compound & space group & case & functional & remark & result & measured \\
\hline
Au5Si & C2/m, monoclinic & - & OFR2 & doubtful: it includes the strain energy of another functional's geometry & formation energy 0.05 eV/atom & - \\
LaAgSbF & P4/nmm, tetragonal & -1% uniaxial strain along [001] & DFT (PBEsol) & - & volume 20.4 Å³/atom & - \\
WPtGe & Pnma, orthorhombic & on the lattice of TiPtGe & r²SCAN+SOC & - & density of states within about 0.4 eV of the Fermi level 0.477 states/eV per atom & - \\
YScIn6 & P4/mmm, tetragonal & - & rSCAN & - & density of states within about 0.2 eV of the Fermi level 0.431 states/eV per atom & - \\
MoCu5 & Cmmm, orthorhombic & - & DFT-LDA & - & density of states within about 0.2 eV of the Fermi level 0.522 states/eV per atom & - \\
HfTa2CrC4 & C2/m & - & DFT (r2SCAN) & - & formation energy -0.65 eV/atom & - \\
Ti2CoNi & I4/mmm, tetragonal & - & DFT (r2SCAN) & - & lowest optical phonon at the zone centre (negative if imaginary) -76.65 cm⁻¹ & - \\
Sr2MgSn3 & Cm, monoclinic & - & DFT-LDA & - & volume 28.6 Å³/atom & - \\
PbZnS2 & P3m1, trigonal & - & DFT (r2SCAN) & - & formation energy -0.66 eV/atom & - \\
Nb3Se & Pm-3n & - & DFT (r2SCAN) & - & density 8.753 g/cm³; mean distance to the nearest neighbour 2.645 Å; lattice constant a 5.139 Å; mean distance from the Se site to its 12 nearest neighbours 2.873 Å & - \\
Co2PtNi2Al5 & P4mm, tetragonal & - & SevenNet-l3i5 (machine-learned potential) & - & lowest optical phonon at the zone centre (negative if imaginary) 46.96 cm⁻¹ & - \\
Sn2PbS3 & I4/mmm, tetragonal & on the lattice of Sn2HgS3 & rVV10 & - & mean distance to the nearest neighbour 2.871 Å; mean distance from the Pb site to its 6 nearest neighbours 2.916 Å & - \\
rutile VO2 & - & +1.2% uniaxial strain along [110] & DFT (r2SCAN) & - & magnetic moment 0.33 μB/atom & - \\
ZnNi2Br6 & P-31m, trigonal & - & rVV10 & - & formation energy -0.80 eV/atom & - \\
ordered In0.4Ga0.6P & Cm, monoclinic & - & GFN1-xTB (tight binding) & - & lowest optical phonon at the zone centre (negative if imaginary) 56.93 cm⁻¹ & - \\
AlB2N2As & Imm2, orthorhombic & - & hybrid DFT (HSE06) & - & computed band gap 0.00 eV & - \\
Ca2NiN2 & C2/m, monoclinic & - & hybrid DFT (HSE06) & doubtful & computed band gap 0.66 eV & - \\
FrLiHgS2 & I-4m2, tetragonal & - & hybrid DFT (HSE06) & - & onset of strong absorption (10 per μm) 3.272 eV; reflectance at 589 nm 17.22 %; refractive index at 589 nm 2.419; extinction coefficient at 589 nm 0.014; refractive index at 193 nm 2.611; extinction coefficient at 193 nm 1.056 & - \\
Sc2CrNi9 & P4/mmm, tetragonal & - & AM05+SOC & - & magnetic moment 0.07 μB/atom & - \\
chalcopyrite LiGaSe2 & - & - & hybrid DFT (HSE06) & - & density 4.165 g/cm³; mean distance to the nearest neighbour 2.449 Å; lattice constant a 5.866 Å; lattice constant c 10.87 Å; mean distance from the Ga site to its 4 nearest neighbours 2.416 Å & a = 5.861, c = 10.728 Å (powder X-ray diffraction); LiGaSe2 (Pna21): density = 4.24 g/cm³ (single crystal, calculated from X-ray cell) \\
C3H9ClGe & P21/m, monoclinic & on the lattice of C3H9ClSi & CAM-B3LYP & - & computed band gap 9.80 eV & - \\
K2NaUI6 & Fm-3m, cubic & - & PBEsol+U & - & largest spin moment on one atom 2.814 μB & - \\
Be2Zn2STe3 & Pmm2 & at 1 GPa & mBJ & - & onset of strong absorption (10 per μm) 3.628 eV; reflectance at 589 nm 21.24 %; refractive index at 589 nm 2.710; extinction coefficient at 589 nm 0.000; refractive index at 193 nm 2.196; extinction coefficient at 193 nm 2.356 & - \\
hexagonal BN & - & -1.5% biaxial strain in the (0001) plane & rev-vdW-DF2 & - & energy relative to the unstrained cell 14.39 meV/atom; mean in-plane stress, positive in tension -17.50 GPa & - \\
Ir3NiCu2 & P4mm, tetragonal & on the lattice of Co3NiCu2 & DFT (PBEsol) & - & density of states within about 0.2 eV of the Fermi level 0.719 states/eV per atom & - \\
C4H4Cl2HgN2O & P21/c & at 3 GPa & SCAN+rVV10 & - & computed smallest direct gap 3.282 eV & - \\
La4As2SSe2 & C2/m & -2% uniaxial strain along [010] & DFT (r2SCAN) & - & density of states within about 0.2 eV of the Fermi level 0.339 states/eV per atom; energy relative to the unstrained cell 2.530 meV/atom; uniaxial stress, positive in tension -1.317 GPa & - \\
LaCuO3 & R-3c, rhombohedral & +1% biaxial strain in the (0001) plane & v2-sregTM & - & density of states within about 0.2 eV of the Fermi level 0.270 states/eV per atom & - \\
Sc4BiSe3 & Pmmm & - & DFT (PBEsol) & - & volume 21.3 Å³/atom & - \\
InGaCuO4 & R3m, rhombohedral & - & hybrid DFT (HSE06) & - & largest spin moment on one atom 0.784 μB & - \\
Np2Se5 & P42/nmc, tetragonal & - & PET-OMat-S (machine-learned potential) & - & formation energy -0.98 eV/atom & - \\
AgFeSnSe4 & Imma, orthorhombic & +1% biaxial strain in the (001) plane & DFT (r2SCAN) & - & magnetic moment 0.14 μB/atom & - \\